1. B2 MgAu [Pm-3m], at 5 GPa: PW91 volume 17.1 Å³/atom; vs lab value: MgAu (Pm-3m) at ambient pressure: volume 17.48 Å³/atom (diffraction)
2. FeCoNiPt [P4/mmm]: EAM (force field) volume 11.9 Å³/atom
3. body-centered cubic Mo: spline MEAM (force field) volume 15.9 Å³/atom; vs lab value: volume 15.58 Å³/atom (diffraction)
4. Ga5AsSb4 [R3m, No. 160]: GGA-PBEsol volume 27.4 Å³/atom
5. Mg-In compound MgIn [P-6m2, No. 187]: CHGNet 0.3.0 (machine-learned potential) volume 24.0 Å³/atom; vs lab value: MgIn (P4/mmm): volume 23.03 Å³/atom (diffraction)
6. KH2PO3S [Cm, No. 8], (010) plane strained biaxially by +0.5%: GGA-PBEsol volume 14.2 Å³/atom; vs lab value: unstrained KH2PO3S (Cm): volume 14.40 Å³/atom (293 K, diffraction)
7. BiSb3Te6 [R3m]: SevenNet-l3i5+D3(BJ) (machine-learned potential) volume 31.9 Å³/atom
8. ScInAlN3 (scandium indium aluminum nitride) [C2/m, No. 12]: GGA-PBE volume 11.1 Å³/atom